Simulation summary

BaNiOF2 [P4/mmm] by r²SCAN+U fit to orders, Monte Carlo => T_N from exchange constants fitted to spin-configuration energies 236 K
PdCl2 [P-1] by r²SCAN+rVV10 => heat of formation -0.68 eV/atom [observed: PdCl2 (phase not stated): formation enthalpy -45.4 kcal/mol (298 K)]
PbIF [Pnma] by r2SCAN meta-GGA => heat of formation -1.66 eV/atom
TlMgBr3 [R-3] by r²SCAN+rVV10 => ρ_calc 4.92 g cm⁻³, E_hull (compound itself excluded from the hull) 64 meV/atom, E_coh per atom 3.08 eV/atom
K2NaMnBr6 [P21/c] by r²SCAN+U => ρ_calc 3.44 g cm⁻³, E_hull (compound itself excluded from the hull) 46 meV/atom
CrSbSe3 [Pnma] by r²SCAN+rVV10 => largest local moment 2.91 μ_B, magnetic polarization J 0.30 T, energetic preference for ferromagnetism over the lowest-lying alternative ordering 1.7 meV per magnetic atom [observed: saturation moment per atom 0.6 μB (polycrystal, saturation magnetisation by VSM at 1.8 K)]
LaCl2 [I4/mmm] by DFT (PBE) => calculated E_gap 0.00 eV
K2Se3 [P21212] by DD-r²SCANH with spin-orbit coupling => bandgap difference (lowest direct − fundamental, DD-r2SCANH) 0.00 eV
Al2B3O6N [R3m] by r2SCAN meta-GGA => magnetization M 0.00 μ_B/atom
ScW4B5 [Cmcm] by r2SCAN meta-GGA => calculated E_gap 0.00 eV
NiTa3S6 [P6322] by r2SCAN meta-GGA => mean atomic volume 17.3 Å³ per atom
Y5Pt2In4 [Pbam] by PBEsol, Reuss's bound at 300 K => bulk modulus in the Reuss approximation at 300 K calculated with the PBEsol functional 74 GPa
Rh2CuPb [Fm-3m] by r2SCAN meta-GGA => ρ_calc 12.90 g cm⁻³, E_hull (compound itself excluded from the hull) 26 meV/atom, E_coh per atom 4.45 eV/atom, density of states at the Fermi level 0.40 per eV per atom
ScCoSi2 [R-3m] by r2SCAN meta-GGA => heat of formation -0.65 eV/atom
CsK2Lu3O6 [P-3m1] by HSE06 hybrid DFT => calculated minimum direct band gap 4.39 eV, ρ_calc 7.13 g cm⁻³, E_hull (compound itself excluded from the hull) 8 meV/atom
BaFe2O4 [C2] by DFT (PBE) => mean atomic volume 16.3 Å³ per atom [observed: BaFe2O4 (Cmc21): volume 15.40 Å³/atom (diffraction)]